Calculated properties

Crystal & Space group & System & Functional & Remark & Result & lab value \\
\hline
Ta2WVS8 & Imm2 & at 1 GPa & TM & - & average DOS within approximately ±0.4 eV of the Fermi level 0.539 states/eV per atom & - \\
InGa$_3$P$_2$Sb$_2$ & Cmm2 & ordered, space group Cmm2 & PET-OMat-S (machine-learned potential) & - & cell volume per atom 26.7 A^3/atom & - \\
scheelite-type YVO$_4$ & I4$_1$/a & under an applied pressure of 6 GPa & DFT-HSE06 & - & cell volume per atom 11.3 A^3/atom & YVO4 (I41/amd) at ambient pressure: volume = 13.28 Å³/atom (diffraction) \\
intermetallic Ni$_3$Pt$_4$Cu & P4/mmm & uniaxial [001] strain of +3% & DFT-PBEsol & - & strain energy 5.678 meV atom⁻¹; uniaxial stress (tension positive) 4.772 GPa & - \\
lanthanum tin nitride (La$_3$SnN$_2$) & I4/mmm & - & PET-OMAD-S (machine-learned potential) & - & cell volume per atom 24.2 A^3/atom & - \\
Li$_6$AsBi & P$\bar{6}$m2 & - & DFT-r2SCAN & - & C$_{13}$ 1.96 GPa; C$_{33}$ 80.26 GPa; C$_{44}$ 17.16 GPa; ν$_H$ 0.179; longitudinal sound velocity v$_l$ (polycrystalline) 4.199 km s⁻¹; polycrystalline transverse sound velocity 2.624 km s⁻¹ & - \\
intermetallic Sc$_4$RhCo$_3$ & P4/mmm & - & SevenNet-l3i5 (machine-learned potential) & without LO-TO splitting & ω$_{max}$(Γ) 294 cm⁻¹ & - \\
C$_{28}$H$_{20}$F$_4$N$_6$ & P2$_1$/m & under an applied pressure of 1.5 GPa & r²SCAN+D3(BJ) & doubtful: the gap is so narrow that the bands may be crossed or inverted & theoretical minimum vertical band gap 0.130 eV & C28H20F4N6 (P21/m) at ambient pressure: optical gap = 0.81 eV (optical charge-transfer band) \\